Computed values

| crystal | space group | system | method | remark | result | lab value |
|---|---|---|---|---|---|---|
| rhombohedral CrSc₃O₆ | R3̄, no. 148 | - | r2SCAN+D3 | - | spin magnetic moment μ_S on the chromium atom 2.42 μ_B | - |
| monoclinic LiNaHSiB₃O₈ | P2₁/c, no. 14 | - | optB86b-vdW | - | elastic tensor component C33 128 GPa; elastic tensor component C44 34.4 GPa; elastic tensor component C66 29.9 GPa | - |
| triclinic WOF₄ | P1̄, no. 2 | - | MS2 | - | atomic volume 16.4 Å3/atom | WOF4 (C2/m): volume = 14.86 Å³/atom (diffraction) |
| La3CuO2S3 | Pnma | on the r2SCAN structure | r2SCAN with independent particles and HSE06's gap, where absorption reaches 1 per μm | - | calculated E_g,opt 2.20 eV | - |
| cubic Y2O3 | Ia-3 | - | RPBE | - | enthalpy of formation -3.41 eV atom⁻¹ | formation enthalpy = -1906.7 kJ/mol, or -3.9523 eV/atom |
| Al₂CuO₄ spinel | - | - | r2SCAN meta-GGA | - | spin magnetic moment μ_S on the copper atom 0.68 μ_B | - |
| L12 Al₃Sc | - | - | PET-MAD, Reuss's bound at 300 K, on a structure that the potential relaxed and DFT didn't | - | incompressibility 78 GPa | bulk modulus = 91.5 GPa (L12 ordered cubic, 298 K) |
| AlAs | - | - | r2SCAN meta-GGA | - | cohesive energy 3.86 eV atom⁻¹ | cohesive energy = 3.78 eV per atom (bulk 3D crystal) |
| tellurobismuthite (Bi₂Te₃) | - | - | BLYP | it relaxed far from the starting structure; the highest polar mode's | zone-center transverse-optic mode frequency ω_TO 125 cm-1 | - |
| monoclinic TiS₃ | P2₁/m, no. 11 | - | BEEF-vdW | - | cell length a 5.086 Å; b lattice parameter 3.427 Å; lattice parameter c 9.273 Å; β 96.78 ° | a = 4.968, b = 3.401, c = 8.81 Å (295 K, powder X-ray diffraction, on the paper's own axes) |
| perovskite MnNaF₃ | - | - | r2SCAN0 | in its own antiferromagnetic order | net magnetization 0.00 Bohr magnetons per atom | - |
| γ′-Ni3Al | Pm-3m | - | RPBE | - | spin magnetic moment μ_S on the nickel atom 0.29 μ_B | ordered moment = 0.075 μB (cubic Cu3Au type (L1_2), for Ni, magnetisation) |
| antifluorite Na2S | Fm-3m | - | PBE0 | - | isotropic shear modulus 19.3 GPa; isotropic modulus of elasticity E 47.7 GPa; Poisson's ratio (polycrystalline average) 0.236; elastic tensor component C11 57.2 GPa; elastic tensor component C12 16.6 GPa; elastic tensor component C13 16.6 GPa | C11 = 81.4 GPa (antifluorite), C12 = 33.4 GPa (antifluorite) |
| ZrO2 | P42/nmc | - | DFT (PBEsol) | - | static ε_r 51.7 | static permittivity = 26 (tetragonal, ceramic, 298 K, at 100 kHz) |
| rock salt CaS | Fm3̄m, no. 225 | - | PBE+D3 | - | zone-center transverse-optic mode frequency ω_TO 235 cm-1 | zone-centre TO phonon = 229 cm⁻¹ |
| cubic double perovskite WMgBa₂O₆ | - | - | r2SCAN0 | - | ω_max(Γ) with LO-TO splitting 850 cm-1 | - |
| tetragonal ZnEu₂Ge₂OS₆ | P4̄2₁m, no. 113 | - | PBE+D3 | - | atomic volume 22.0 Å3/atom | - |
| rhombohedral SbI₃ | R3̄, no. 148 | - | revPBE+D3 | - | atomic volume 39.3 Å3/atom | volume = 42.20 Å³/atom (diffraction) |
| orthorhombic FeNdO₃ | - | based on the r²SCAN + U crystal structure | LC-ωPBE | 4f levels left out | calculated band gap 8.88 eV | optical gap = 2.06 eV (orthorhombic) |
| LiI | Fm-3m | - | DFT (PBE) | - | enthalpy of formation -1.20 eV atom⁻¹ | formation enthalpy = -270.3 kJ/mol, or -1.401 eV/atom (cubic, 298 K) |
| tetragonal spinel Mn₃O₄ | - | based on the r²SCAN + U crystal structure | r2SCAN with its own U and V | - | calculated band gap 2.34 eV | - |
| orthorhombic Fe₂CoO₄ | Imma, no. 74 | - | RPBE | in the model cell's axes, which needn't be the real crystal's | elastic tensor component C11 258 GPa; elastic tensor component C12 104 GPa; elastic tensor component C13 126 GPa; elastic tensor component C33 210 GPa; elastic tensor component C44 58.2 GPa; elastic tensor component C66 41.5 GPa | - |
| α-Cs3Sb2Cl9 | P321 | - | r2SCAN+rVV10, corrected for spin-orbit coupling | - | calculated band gap 2.18 eV | optical gap = 2.86 eV (single crystal, 295 K, UV-vis absorption edge) |
| chalcostibite CuSbS₂ | Pnma, no. 62 | - | B3LYP | without LO-TO splitting | highest-frequency Γ mode without LO–TO splitting 339 cm-1 | CuSbS2 (orthorhombic chalcostibite, Pnma): highest zone-centre phonon = 332 cm⁻¹ (film, Raman spectroscopy) |